In₂SbAlP₃As in Pm, no. 6
functional: PET-MAD-S 1.6 (machine-learned potential)
highest Γ-point phonon frequency of the simulation cell: 437.1 cm⁻¹

Sc₂CdO₄ in P4̄2m, no. 111
functional: PBEsol
remark: doubtful: two programs disagree under PBEsol
birefringence n∥ − n⊥ relative to the optic axis: -0.099

SnCuAg in Amm2, no. 38
functional: HSE06
density of states within about 0.2 eV of the Fermi energy: 0.269 states/eV per atom
Fermi velocity averaged over the Fermi surface: 11.38 10⁵ m/s

CuRh₂Hf₃ in P4/mmm, no. 123
functional: LDA
theoretical band gap: 0.00 eV

TiScP₂ in P4/mmm, no. 123
functional: PBEsol
electrical resistivity at 300 K: 28.7 μΩ·cm

Sn₄V₄ZrHf₃ in Amm2, no. 38
functional: AM05
remark: doubtful: it includes the strain energy of another functional's geometry
alloy formation enthalpy from the I4/mmm parent compounds HfVSn and ZrVSn: -0.120 meV per atom

Mo, uniaxial ε_[001] = +3%, ε⊥ = 0
functional: r2SCAN
density of states within about 0.2 eV of the Fermi energy: 0.584 states/eV per atom
Fermi velocity averaged over the Fermi surface: 8.006 10⁵ m/s
direction-averaged Drude plasma frequency: 8.366 eV
in-plane Drude plasma frequency: 8.382 eV
c-axis Drude plasma frequency: 8.334 eV
direction-averaged ρλ: 6.472 10⁻¹⁶ Ω m²
experimental value: Mo (Im-3m): product of resistivity and mean free path = 6.2 10⁻¹⁶ Ω m² (film, 295 K, by Fuchs' model, Fuchs-Sondheimer fit of resistivity against thickness); unstrained Mo (Im-3m): plasma energy = 7.46 eV (by Drude fit to optical constants), plasma energy = 7.2 eV (295 K, Drude fit), plasma energy = 5.78 eV (from infrared Drude fit, optical)

CuAuLa₂Ge₂ in P3m1, no. 156
functional: PET-OMAD-S (machine-learned potential)
G_Hill: 36.56 GPa
VRH Young's modulus: 95.44 GPa
elastic constant C11: 154.9 GPa
elastic constant C12: 67.38 GPa
elastic constant C13: 60.99 GPa
elastic constant C33: 85.26 GPa

TaLa₂KS₄O₂ in P1̄, no. 2
functional: PBEsol
bulk elastic modulus: 50 GPa

Mg₂Sn₂S₃Se in Pmm2, no. 25
functional: r2SCAN
directionally averaged hole effective mass (harmonic mean): 0.508 m_e

Pt₂Nb in Immm, no. 71, (001) plane strained biaxially by -1.6%
functional: r2SCAN
remark: without LO-TO splitting
highest optical phonon frequency at Γ: 208 cm⁻¹

YCsS₂ in R3̄m, no. 166
functional: PBEsol on HSE06 bands with spin–orbit coupling
electron mobility averaged over all directions at room temperature: 40.05 cm2/V·s
300 K electron mobility parallel to the basal plane: 43.01 cm2/V·s
electron mobility (∥ c, 300 K): 34.13 cm2/V·s